With DFT (r2SCAN), we obtain for ordered Mg0.75Cd0.25B2 in P6/mmm a ΔEf of 0.00 eV/atom. Calculations on Al2Se2S in P1 with SCAN (remark: doubtful: it includes the strain energy of another functional's geometry) yield a ΔEf of -1.08 eV/atom. Calculations on UZrS2Se2 in Pmn2_1 with mBEEF (remark: doubtful: it includes the strain energy of another functional's geometry) yield a ΔEf of -1.23 eV/atom. Calculations on vacancy-ordered double perovskite SnRb2Br6 with DFT-PBEsol yield a ΔEf of -1.36 eV/atom. Calculations on Zn5S2SeTe2 in R3m with r2SCAN+SOC (remark: doubtful: it includes the strain energy of another functional's geometry) yield a ΔEf of -0.72 eV/atom. With r2SCAN-L, we obtain for AlCoY2 in P4/mmm (remark: doubtful: it includes the strain energy of another functional's geometry) a ΔEf of -0.39 eV/atom. Calculations on tetragonal Ru2Si3 with DFT (r2SCAN) yield a ΔEf of -0.59 eV/atom. With hybrid DFT (HSE06), we obtain for Sn2GeTe3Se in Cm a ΔEf of -0.16 eV/atom. With DFT (LDA), we obtain for a 2D form of PbInClI2 in Cmcm (1 monolayer) (remark: doubtful: it includes the strain energy of another functional's geometry) a ΔEf of -0.83 eV/atom. With BEEF-vdW, we obtain for Ni2Co5CuAl8 in Amm2 (remark: doubtful: it includes the strain energy of another functional's geometry) a ΔEf of -0.55 eV/atom. With TM, we obtain for In3Au in Pmmn (remark: doubtful: it includes the strain energy of another functional's geometry) a ΔEf of -0.08 eV/atom. With PET-OMat-S (machine-learned potential), we obtain for Al2Zn2Fe3Mn in Fmmm (remark: doubtful: it relaxed to a cell whose proportions differ from the given one's by over 8%) a ΔEf of -0.14 eV/atom. Calculations on Al3PtTi2 in P6_3/mmc with revTPSS (remark: doubtful) yield a ΔEf of -0.67 eV/atom. Calculations on SnZrO4 in C2/c with hybrid DFT (HSE06) yield a ΔEf of -2.57 eV/atom. Calculations on Ti6CSb2 in Fm-3m with PET-MAD-S 1.6 (machine-learned potential) yield a ΔEf of -0.58 eV/atom. Calculations on Al2AuAg in P-1 with DFT-PBEsol yield a ΔEf of -0.26 eV/atom. Calculations on Cd4Sn4S4Te3Se in Fmm2 with DFT-PBEsol yield a ΔEf of -0.37 eV/atom. Calculations on CuTlF3 in I4/mcm with SevenNet-l3i5 (machine-learned potential) yield a ΔEf of -1.69 eV/atom. Calculations on CsGeBiBr6 in P312 with r2SCAN+rVV10 (remark: doubtful: it includes the strain energy of another functional's geometry) yield a ΔEf of -1.20 eV/atom. Calculations on Ga2Ru in Fddd with DFT (LDA) (remark: doubtful: it includes the strain energy of another functional's geometry) yield a ΔEf of -0.43 eV/atom. As measured, it has a formation enthalpy of -123 kJ/mol (give or take 0.017, by direct synthesis calorimetry). Calculations on InAu2Sr in P6_3/mmc with r2SCAN+SOC (remark: doubtful: it includes the strain energy of another functional's geometry) yield a ΔEf of -0.64 eV/atom. Calculations on Ti2HfSi2 in P4/mbm with DFT (r2SCAN) yield a ΔEf of -0.79 eV/atom. With DFT (LDA), we obtain for Al3Y2Si2 in C2/m (remark: doubtful: it includes the strain energy of another functional's geometry) a ΔEf of -0.62 eV/atom. With hybrid DFT (HSE06), we obtain for Hf2Fe2Cu in C2/c (remark: doubtful: it includes the strain energy of another functional's geometry) a ΔEf of 0.47 eV/atom.